DFT results

crystal & space group & case & functional & driving force to decompose in water at pH 7 and 1.23 V [eV per atom] & share of its atoms other than O and H that dissolve or leave as gas at pH 7 and 1.23 V [%] & volume of the solids with oxygen that it turns into at pH 7 and 1.23 V, over its own \\
\hline
TcLi$_2$O$_3$ & C2/c, monoclinic & pH: 7 & a Pourbaix diagram (r2SCAN, with tabulated energies of ions and oxides) & 0.58 & 100 & 0.0 \\
Y$_4$Ce$_3$O$_{12}$ & R3, rhombohedral & pH: 7 & a Pourbaix diagram (r2SCAN, with tabulated energies of ions and oxides) & 0.13 & 57 & 0.4 \\
Tc$_4$Pb$_3$O$_{12}$ & P4/mmm, tetragonal & pH: 7 & a Pourbaix diagram (r2SCAN, with tabulated energies of ions and oxides) & 0.44 & 57 & 0.5 \\
PaTh$_3$O$_8$ & R-3m, rhombohedral & pH: 7 & a Pourbaix diagram (r2SCAN, with tabulated energies of ions and oxides) & 0.13 & 0.0 & 1.1 \\